Simulation summary

## tetragonal hafnium oxide
PET-OMat-S (machine-learned potential) results
remark: without LO-TO splitting
highest phonon wavenumber at q = 0 (without LO–TO splitting): 658 cm-1
expt.: HfO2 (P21/c): highest zone-centre phonon 773 cm⁻¹ (Raman scattering)

## Ga4TeSeS2 [P3m1], -3% biaxial strain in the (0001) plane, other dimensions held
PBE+D3(BJ) results
remark: without LO-TO splitting
highest phonon wavenumber at q = 0 (without LO–TO splitting): 351 cm-1